Calculated properties

triclinic selenium monosulfide (SeS) (P1), pressure: 1.5 GPa | r2SCAN+D3(BJ) | mean atomic volume 24 Å^3/atom
VC (P63/mmc), started as wurtzite | GFN1-xTB (tight binding) | mean atomic volume 10 Å^3/atom [measured: VC (Fm-3m): volume 9.14 Å³/atom (diffraction)]
orthorhombic ordered Zr0.5Ti1.5Ge (Fmm2), [100] axis strained uniaxially by +0.8% | DFT-PBEsol | mean atomic volume 17 Å^3/atom
orthorhombic Hf11Ru intermetallic (Immm) | SOGGA | mean atomic volume 21 Å^3/atom
CrV2CN2 (Fmmm) | MACE-MPA-0 (machine-learned potential) | mean atomic volume 9 Å^3/atom
Mn13Sn3 (Pm-3m) | DFT-r2SCAN (remark: doubtful: the cell isn't fully relaxed) | mean atomic volume 15 Å^3/atom
tetragonal PtCo2Ni9 intermetallic (P4/mmm), pressure: 4 GPa | EAM (force field) | mean atomic volume 11 Å^3/atom
rhombohedral Mo2CoAl3 intermetallic (R-3m) | SevenNet-l3i5 (machine-learned potential) | mean atomic volume 14 Å^3/atom
trigonal Sn3Br4I2 (P-3m1), ε_biax = +1% in the (0001) plane | r2SCAN+rVV10 | mean atomic volume 36 Å^3/atom
tetragonal FePt2Ag intermetallic (P4/mmm) | DFT-PBEsol | mean atomic volume 15 Å^3/atom
tetragonal Zr4CoGa intermetallic (P4/mcc) | DFT-PBEsol | mean atomic volume 19 Å^3/atom
cubic Pd3Al intermetallic (Fm-3m) | MEAM (force field) | mean atomic volume 14 Å^3/atom
trigonal Al6As5Sb (P3m1) | DFT-PBEsol | mean atomic volume 24 Å^3/atom
rhombohedral aluminum molybdenum carbide (Al3MoC4) (R-3m) | DFT-r2SCAN | mean atomic volume 10 Å^3/atom
rhombohedral Ba3SiS4O (R3m), pressure: 2 GPa | PBEsol+D3 | mean atomic volume 26 Å^3/atom
Sr2Li2STeF2 (P4mm) | rev-vdW-DF2 | mean atomic volume 20 Å^3/atom
orthorhombic Zn3STe2 (C222), ε_biax = -1.5% in the (001) plane | DFT-PBEsol | mean atomic volume 22 Å^3/atom
tetragonal ordered GeS0.25Se0.75 (P4/mmm) | PET-OMAD-S (machine-learned potential) | mean atomic volume 21 Å^3/atom
rhombohedral Zr6NO (R-3) | PET-OMat-S (machine-learned potential) | mean atomic volume 18 Å^3/atom
monoclinic HfTiS2Se2 (P2/m) | rev-vdW-DF2 | mean atomic volume 22 Å^3/atom
ScAgGa (P-62m) | DFT-r2SCAN | mean atomic volume 18 Å^3/atom
CsCuF6 (R-3) | PET-MAD-S 1.6 (machine-learned potential) | mean atomic volume 17 Å^3/atom
Sc2TaFe (Imm2) | r2SCAN+rVV10 | mean atomic volume 18 Å^3/atom
monoclinic LaCN2Cl (P2_1/m) | revTPSS | mean atomic volume 16 Å^3/atom [measured: volume 15.92 Å³/atom (diffraction)]